{"formula": "beta-Si₃N₄", "sg": "P6₃/m", "case": "C(N) center (site 2 of 2), 6.25% C-doped", "experimental value": "undoped Si3N4 (amorphous): band gap 5.0 eV (stoichiometric)", "xc": "revPBE+D3", "calculated maximum gap around the Fermi energy [eV]": 2.865, "calculated HOMO-LUMO energy gap ΔE_HL [eV]": 0.580}
{"formula": "Na3LiAl4O8", "sg": "C2", "case": "neutral Al vacancy (site 1 of 3), 32-atom cell", "xc": "rSCAN", "calculated maximum gap around the Fermi energy [eV]": 3.648, "calculated HOMO-LUMO energy gap ΔE_HL [eV]": 0.188}
{"formula": "Hf₂ZrS₄Se₂", "sg": "C2/m", "case": "As(Se) center, 16.7% As-doped", "xc": "r²SCAN+D3(BJ)", "calculated maximum gap around the Fermi energy [eV]": 0.616, "calculated HOMO-LUMO energy gap ΔE_HL [eV]": 0.000}
{"formula": "ordered Hf₀.₅Zr₀.₅O₂", "sg": "P4̄m2", "xc": "r2SCAN", "calculated maximum gap around the Fermi energy [eV]": 4.845, "calculated HOMO-LUMO energy gap ΔE_HL [eV]": 4.845}
{"formula": "GeO₂", "sg": "C2/m", "experimental value": "GeO2 (rutile, P42/mnm): band gap 4.68 eV (10 K, optical absorption)", "xc": "RPBE", "calculated maximum gap around the Fermi energy [eV]": 1.430, "calculated HOMO-LUMO energy gap ΔE_HL [eV]": 1.430}
{"formula": "1T-PtS₂", "experimental value": "band gap 0.7 eV (powder, quoted from Hulliger)", "xc": "HSE06@PBE", "calculated maximum gap around the Fermi energy [eV]": 0.884, "calculated HOMO-LUMO energy gap ΔE_HL [eV]": 0.884}
{"formula": "Ta₄N₄SeS₃", "sg": "I4mm", "case": "V(S)× center (next to 4 N, 2 S, 2 Se and 5 Ta), cell size N_atoms = 24", "xc": "rSCAN", "calculated maximum gap around the Fermi energy [eV]": 0.686, "calculated HOMO-LUMO energy gap ΔE_HL [eV]": 0.000}
{"formula": "ordered ZnS₀.₅Se₀.₅", "sg": "P3m1", "xc": "PW91", "calculated maximum gap around the Fermi energy [eV]": 1.599, "calculated HOMO-LUMO energy gap ΔE_HL [eV]": 1.599}